Within GGA-PBEsol, HfSi2O6 (Cm) is found to have a me* of 0.90 m_0.
Ti3Si4 (I4/mmm) was studied in r²SCAN+rVV10+SOC, where its N(E) within ~0.2 eV of EF equals 0.814 states/eV per atom.
Within GGA-PBEsol, LiAg2SbS4 (I-4) is found to have a formation enthalpy of -0.36 eV per atom.
La3MgN (P4/mmm) was studied in GGA-PBEsol (remark: without LO-TO splitting), where its highest optical phonon frequency at Γ equals 391 1/cm.
Within HSE06, Mg₄NiRh (P2/m) is found to have a cell volume per atom of 16.9 Å³/atom.
elpasolite K₂LiAlH₆ (1.5 GPa) was studied in r²SCAN, where its softest optical mode frequency at q = 0 (negative if unstable) equals 164.3 1/cm, its orientationally averaged electronic relative permittivity εr,∞ equals 3.303, its polarization-averaged long-wavelength refractive index equals 1.817 and its signed birefringence (nε − nω) equals 0.000.
ScHfP₂ (C2/m) was studied in r²SCAN, where its N(E) within ~0.4 eV of EF equals 0.330 states/eV per atom.
Ti₂YS (R3m) was studied in HSEsol, where its calculated E_gap equals 0.00 eV.
AlRh6Si4 (P-6m2) was studied in SOGGA, where its N(E) within ~0.4 eV of EF equals 0.388 states/eV per atom.
Ga₃NAs₂ (P3m1) (1.5 GPa) was studied in LDA, where its calculated E_gap equals 0.00 eV.
Within PET-MAD-S 1.6 (machine-learned potential), CaZnF5 (C2/c) is found to have a compression modulus of 73 GPa.
Within GGA-PBEsol, RbTcO4 (I41/a) (on the lattice of KTcO4) is found to have a mean nearest-neighbour (NN) spacing of 1.890 angstrom and an average of the 8 shortest interatomic distances from the Rb site of 2.817 angstrom.
Within HISS, HfTa₃CN₃ (Amm2) is found to have a calculated E_gap of 0.00 eV.
Within LDA, CaMnCr4Se8 (F-43m) (+1% uniaxial strain along [111]) is found to have a largest single-site spin moment (m_max) of 4.654 μB.
Within r²SCAN+D4, CsRb₅Au₂Br₄ (C2/m) (-1.5% (001) biaxial strain) (remark: without LO-TO splitting) is found to have a highest optical phonon frequency at Γ of 95 1/cm.
Sr2AgSb (R-3m) was studied in r²SCAN, where its cell volume per atom equals 31.3 Å³/atom.
Mn4SSe3 (Cm) was studied in MACE-MPA-0 (machine-learned potential) (remark: not the ground state), where its formation enthalpy equals -0.43 eV per atom.
CsInBr₂ (R-3m) (+1.5% (0001) biaxial strain) was studied in GGA-PBEsol, where its softest optical mode frequency at q = 0 (negative if unstable) equals 31.11 1/cm, its orientationally averaged electronic relative permittivity εr,∞ equals 3.789, its polarization-averaged long-wavelength refractive index equals 1.946 and its signed birefringence (nε − nω) equals -0.117.
ordered W₀.₂₅Mo₀.₇₅ (P4/nmm) was studied in r²SCAN, where its cell volume per atom equals 15.7 Å³/atom.
Within optB88-vdW, LiMg2AlSe4 (I-4) is found to have a calculated minimum direct band gap of 2.725 eV.
ordered YIn₁.₅Al₁.₅ (Pmmm) was studied in GGA-PBEsol (remark: without LO-TO splitting), where its highest optical phonon frequency at Γ equals 256 1/cm.
Ca2BiSb2 (Immm) (-1.2% biaxial strain in the (100) plane) was studied in r²SCAN, where its N(E) within ~0.2 eV of EF equals 0.380 states/eV per atom, its E_strain equals 1.861 meV/atom and its avg. in-plane stress (+ = tension) equals -0.869 GPa.
BAl₃P₃Sb (P3m1) was studied in r²SCAN, where its density equals 3.132 g/cm^3, its mean nearest-neighbour (NN) spacing equals 2.277 angstrom, its lattice constant a equals 3.816 angstrom, its lattice parameter c equals 12.88 angstrom and its average of the 4 shortest interatomic distances from the B site equals 2.212 angstrom.
Experimentally, unstrained AgInSe2 (I-42d) has a highest zone-centre phonon of 219 cm⁻¹ (single crystal, polarised far-infrared reflectivity at room temperature). AgInSe₂ (R-3m) (-1.5% (11-20) biaxial strain) was studied in r²SCAN (remark: without LO-TO splitting), where its highest optical phonon frequency at Γ equals 178 1/cm.